{"compound": "PaV₂O₆", "space_group": "No. 162", "method": "r2SCAN", "remark": "the magnetic order is undecided", "largest atomic moment [μB]": 1.14, "magnetisation [T]": 0.33, "size of the spin polarisation at Fermi level [%]": 100, "lead of parallel spins over the best other order [meV per magnetic atom]": 2.5}
{"compound": "double perovskite Sr₂CoUO₆", "method": "r2SCAN+U", "largest atomic moment [μB]": 2.61, "magnetisation [T]": 0.00, "lead of parallel spins over the best other order [meV per magnetic atom]": -1}
{"compound": "CuZrI₆", "space_group": "No. 5", "method": "r2SCAN+rVV10", "largest atomic moment [μB]": 0.35, "magnetisation [T]": 0.00, "lead of parallel spins over the best other order [meV per magnetic atom]": -2}
{"compound": "Cr₃CAs", "space_group": "No. 140", "method": "r2SCAN", "largest atomic moment [μB]": 2.51, "magnetisation [T]": 0.01, "size of the spin polarisation at Fermi level [%]": 10, "lead of parallel spins over the best other order [meV per magnetic atom]": -84}
{"compound": "AlCrO₃", "space_group": "No. 161", "method": "PBE", "largest atomic moment [μB]": 2.42, "magnetisation [T]": 0.75, "lead of parallel spins over the best other order [meV per magnetic atom]": 10.6}
{"compound": "RbMnFeF₆", "space_group": "No. 216", "method": "HSE06", "largest atomic moment [μB]": 4.27, "magnetisation [T]": 0.00, "lead of parallel spins over the best other order [meV per magnetic atom]": -95}
{"compound": "ordered LaCoGe₀.₅Si₀.₅", "space_group": "No. 99", "method": "r2SCAN", "largest atomic moment [μB]": 1.10, "magnetisation [T]": 0.00, "size of the spin polarisation at Fermi level [%]": 0.0, "lead of parallel spins over the best other order [meV per magnetic atom]": -20}
{"compound": "Mn₃As₂", "space_group": "No. 164", "method": "r2SCAN", "largest atomic moment [μB]": 4.30, "magnetisation [T]": 0.00, "size of the spin polarisation at Fermi level [%]": 0.0, "lead of parallel spins over the best other order [meV per magnetic atom]": -333.9, "measured": "Mn3As2 (C2/m): ordered moment 4.48 μB (for Mn, give or take 0.13, the largest of four Mn sites, at 3 K, by neutron diffraction, on a powder), net moment 0.198 μB/atom (in a field of 10 kOe, at a low temperature, by magnetometry, on a powder)"}
{"compound": "Hf5V2O13", "space_group": "Cm", "method": "PBE", "largest atomic moment [μB]": 1.46, "magnetisation [T]": 0.01, "size of the spin polarisation at Fermi level [%]": 17, "lead of parallel spins over the best other order [meV per magnetic atom]": -16}
{"compound": "fct CoPt", "method": "r2SCAN", "largest atomic moment [μB]": 2.20, "magnetisation [T]": 1.07, "size of the spin polarisation at Fermi level [%]": 59, "lead of parallel spins over the best other order [meV per magnetic atom]": 25, "measured": "ordered moment 1.7 μB (for Co, on a powder), net moment 1.2 μB/atom"}
{"compound": "Cs₃Mn₄Fe₂Sb₆", "space_group": "No. 12", "method": "r2SCAN", "remark": "the magnetic order is undecided", "largest atomic moment [μB]": 4.04, "magnetisation [T]": 0.22, "size of the spin polarisation at Fermi level [%]": 100, "lead of parallel spins over the best other order [meV per magnetic atom]": -252}
{"compound": "LaMnTeO₆", "space_group": "No. 15", "method": "r2SCAN", "largest atomic moment [μB]": 3.27, "magnetisation [T]": 0.00}
{"compound": "MnV(BO3)2", "space_group": "P-1", "method": "r2SCAN+U", "largest atomic moment [μB]": 4.25, "magnetisation [T]": 0.00, "lead of parallel spins over the best other order [meV per magnetic atom]": -3}
{"compound": "CuCrF₅", "space_group": "No. 2", "method": "r2SCAN+U", "largest atomic moment [μB]": 2.37, "magnetisation [T]": 0.00, "lead of parallel spins over the best other order [meV per magnetic atom]": -28}
{"compound": "NaBaFe4O8", "space_group": "P-31m", "method": "r2SCAN+U", "largest atomic moment [μB]": 3.68, "magnetisation [T]": 0.05, "size of the spin polarisation at Fermi level [%]": 8, "lead of parallel spins over the best other order [meV per magnetic atom]": -192}
{"compound": "Mn₃SnSe₅", "space_group": "No. 20", "method": "r2SCAN+rVV10", "largest atomic moment [μB]": 4.28, "magnetisation [T]": 0.00, "size of the spin polarisation at Fermi level [%]": 0.0, "lead of parallel spins over the best other order [meV per magnetic atom]": -75}